Computed values

wurtzite aluminium nitride in P6₃mc, No. 186, (101̄0) plane strained biaxially by +1%
functional: GGA-PBEsol
effective mass of electrons: 0.29 m0

tetragonal zirconium(II) hydride
functional: GGA-PBEsol
volume per atom: 8.9 Å^3/atom
experiment: volume 9.25 Å³/atom (diffraction)